galena (PbS) (space group Fm-3m) (on the r2SCAN+rVV10 structure) was studied in evGW0, where its theoretical direct gap Eg^dir equals 0.95 eV. When PbS (Fm-3m) is measured, the smallest direct gap is 0.41 eV (rocksalt, 300 K, direct).
TlHgCl3 (space group Pnma) (on the r2SCAN+rVV10 structure) was studied in G0W0@r²SCAN, where its theoretical direct gap Eg^dir equals 4.37 eV. In experiments on it, the band gap is 2.74 eV (single crystal, 292 K, optical absorption edge).
tetragonal TiPbO3 (space group P4mm) was studied in r²SCAN+D3, where its theoretical direct gap Eg^dir equals 2.72 eV.
Within SCAN, MnBaO3 (space group P6_3mc) is found to have a theoretical direct gap Eg^dir of 2.93 eV.
Th3N4 (space group R-3m) was studied in B3LYP, where its theoretical direct gap Eg^dir equals 3.41 eV.
Within G0W0@r²SCAN, Rb4Ge(P2Se6)2 (space group Pca21) (on the r2SCAN+rVV10 structure) is found to have a theoretical direct gap Eg^dir of 2.79 eV.
Cs3Sb2Br9 (space group P-3m1) was studied in r²SCAN0, where its theoretical direct gap Eg^dir equals 3.29 eV. Experimentally, it has an optical gap of 2.66 eV (powder, exciton absorption peak).
phenacite-type Zn2GeO4 was studied in HSE06, where its theoretical direct gap Eg^dir equals 4.03 eV. When Zn2GeO4 (R-3) is measured, the band gap is 4.9 eV (300 K).
zinc-blende GaN (space group F-43m) was studied in optB86b-vdW, where its theoretical direct gap Eg^dir equals 1.64 eV. When it is measured, the band gap is 3.3 eV (zincblende, direct).
Within HSEsol, Cr2ZnSe4 (space group Fd-3m) is found to have a theoretical direct gap Eg^dir of 1.16 eV. As measured, Cr2ZnSe4 (Fd-3m) has a band gap of 1.3 eV (295 K, optical).
Within rVV10, Ga5Ba4LiSe12 (space group P-42_1c) is found to have a theoretical direct gap Eg^dir of 1.50 eV.
Within G0W0@r²SCAN, Cs4GeP4Se12 (space group Pca2_1) (on the r2SCAN+rVV10 structure) is found to have a theoretical direct gap Eg^dir of 2.72 eV.
Within QSGW, B1 CaSe (on the r2SCAN+rVV10 structure) is found to have a theoretical direct gap Eg^dir of 5.53 eV. Measurements on CaSe (Fm-3m) find a smallest direct gap of 4.9 eV (NaCl type, single crystal, 2 K, direct gap at X point).
Within QSGW with the vertex, BiTlTe2 (space group R-3m) (on the r2SCAN+rVV10 structure) is found to have a theoretical direct gap Eg^dir of 0.74 eV.
Within G0W0@r²SCAN, Rb2In2Te6O16 (space group P-1) (on the r2SCAN structure) is found to have a theoretical direct gap Eg^dir of 5.22 eV.
RbSb (space group P2_12_12_1) was studied in HSE06, corrected for spin-orbit coupling, where its theoretical direct gap Eg^dir equals 1.05 eV. When RbSb (P212121) is measured, the band gap is 0.88 eV.
Cd4As2Br3 (space group Pa-3) (on the r2SCAN+rVV10 structure) was studied in HSE06 with spin-orbit coupling, where its theoretical direct gap Eg^dir equals 1.88 eV.
Within r²SCAN+rVV10, alpha-Cs3Sb2Cl9 (space group P321) is found to have a theoretical direct gap Eg^dir of 2.53 eV. Experimentally, Cs3Sb2Cl9 (orthorhombic beta phase, Pnma) has an optical gap of 2.98 eV (UV-vis diffuse reflectance).
Within r²SCAN, Ta2CoO6 (space group P4_2/mnm) is found to have a theoretical direct gap Eg^dir of 1.71 eV. In experiments on it, the optical gap is 3.22 eV (taking the gap as direct, at an unstated temperature, by diffuse reflectance, on a powder).
cubic InAgCs2Cl6 (on the r2SCAN+rVV10 structure) was studied in G0W0@r²SCAN, where its theoretical direct gap Eg^dir equals 3.09 eV.
Ca2Fe2O5 (space group Pnma) was studied in revTPSS, where its theoretical direct gap Eg^dir equals 0.60 eV.
VCl3 (space group R-3) was studied in HSEsol, where its theoretical direct gap Eg^dir equals 2.42 eV. Experiment gives VCl3 (R-3) a band gap of 2.08 eV (film, 1 layer, 4.3 K, scanning tunnelling spectroscopy).
Within an optimally tuned hybrid with spin-orbit coupling, HgBaS2 (space group Pmc2_1) (on the r2SCAN+rVV10 structure) is found to have a theoretical direct gap Eg^dir of 2.42 eV.
DyVO4 (space group I41/amd) (on the r2SCAN structure) was studied in an optimally tuned hybrid (remark: 4f levels left out), where its theoretical direct gap Eg^dir equals 5.15 eV. Measurements on it find a band gap of 3.65 eV (powder, diffuse reflectance).